Simulation summary

* Na₃BiAs₆Se₁₂ in #147: PET-OMat-S (machine-learned potential) formation energy -0.36 eV per atom
* Sr₂RhAl in #160: DFT (LDA) elastic Debye temperature 125.5 K
* TbMnSb₂ in #129, +2.4% biaxial strain in the (001) plane: DFT-r2SCAN density of states within about 0.2 eV of the Fermi level 1.009 states/eV per atom, spin polarisation near the Fermi level -44.73 %, largest spin moment on one atom 5.936 μB, mean in-plane stress, positive in tension 2.729 GPa
* CaIn₃ in #221: PET-MAD-S 1.6 (machine-learned potential) lowest optical phonon at the zone centre (negative if imaginary) 69.89 cm⁻¹
* In3Ga2P2Sb3 in C2: evGW0@r²SCAN calculated smallest direct gap 0.959 eV
* W₃Cr₃C₂N₄ in #156: TPSS net magnetic moment 0.54 μB per atom
* Ti₂Ta₅ in #166, on the lattice of Ti2Mo5: DFT (LDA) calculated band gap 0.00 eV
* Na₂AuGaF₆ in #12, -0.5% biaxial strain in the (100) plane: DFT-r2SCAN volume 13.9 Å³ per atom
* Au₃Ge in #44: PET-OMat-S (machine-learned potential) formation energy 0.03 eV per atom
* CO2 in Pbcn: HSE06+D3 (remark: doubtful: two programs disagree under rVV10) lattice constant a 4.886 Å, lattice constant b 6.453 Å
* Mg6Si2NF in Fm-3m: WC volume 15.9 Å³ per atom
* CaInAlSe₄ in #82, +2% biaxial strain in the (100) plane, other dimensions held: DFT-r2SCAN (remark: doubtful) hole mass (harmonic mean over directions) 1.364 m_e
* Nb4ReMo in Cmmm, at 1.5 GPa: DFT-r2SCAN longest distance from Mo to its first shell of neighbours 2.764 Å, change in volume -0.664 %
* Ni5GaAs in P4/mmm, on the lattice of Ni5MgAs: DFT-HSE06 calculated band gap 0.00 eV
* TaW₂S₄Se₂ in #156: rev-vdW-DF2 volume 19.8 Å³ per atom
* RhGe₂ in #225: vdW-DF3-opt2 lowest optical phonon at the zone centre (negative if imaginary) 162.6 cm⁻¹
* MgZnC in #93: DFT-PBEsol volume 12.1 Å³ per atom
* Bi₂Ga₂Te₃S₃ in #6: HSE06+D3 mean distance from the Ga site to its first shell of neighbours 2.631 Å
* GeSe₂ in #122, +0.8% biaxial strain in the (001) plane: DFT-PBEsol hole mass (harmonic mean over directions) 0.391 m_e, energy relative to the unstrained cell -0.039 meV/atom, mean in-plane stress, positive in tension 0.075 GPa
* CaNi₂Sb₂ in #139, on the lattice of SrNi2Sb2: DFT-PBEsol density of states within about 0.2 eV of the Fermi level 0.488 states/eV per atom
* Mg₂Cd₃InCu₂ in #21: DFT-HSE06 (remark: doubtful: it includes the strain energy of another functional's geometry) formation energy 0.00 eV per atom
* Cu₂GaAlSe₄ in #42: PET-OMat-S (machine-learned potential) volume 22.4 Å³ per atom
* Cs₂KSnOF₅ in #107, -0.8% uniaxial strain along [110]: DFT-HSE06 mean transverse strain 0.228 %
* Sr5Se4Te in I4/m: DFT-r2SCAN hole mass (harmonic mean over directions) 0.455 m_e, shear modulus (Hill average) 27.95 GPa, Young's modulus (Hill average) 68.70 GPa, elastic constant C11 90.74 GPa, elastic constant C12 22.13 GPa
* IrZrTe₄ in #10: rVV10 elastic Debye temperature 133.8 K
* YInCu₂Te₄ in #10: M08-HX calculated band gap 2.80 eV
* Ba7GaBi2O2 in I4/mmm: MACE-MPA-0 (machine-learned potential) bulk modulus 30 GPa
* Ca₂Ni₃PdGe₂P₂ in #5: DFT-r2SCAN formation energy -0.76 eV per atom
* Sr₂NiTaO₆ in #225: LDA+U net magnetic moment 0.10 μB per atom
* MnTe₂ in #166, -1.6% biaxial strain in the (0001) plane: rev-vdW-DF2 volume 25.0 Å³ per atom [observed: unstrained MnTe2 (Pa-3): volume 27.89 Å³/atom (diffraction)]
* Ca₂Ir₄InGe₃ in #115, -2.4% uniaxial strain along [001]: DFT-r2SCAN lattice constant a 4.250 Å, lattice constant c 10.30 Å, density 10.55 g/cm³, mean distance to the nearest neighbour 2.617 Å, shortest distance from Ca to its first shell of neighbours 3.227 Å, longest distance from Ca to its first shell of neighbours 3.404 Å
* Ge₂N₂O in #36, +1% uniaxial strain along [010]: DFT-PBEsol mean electron effective mass 0.32 electron masses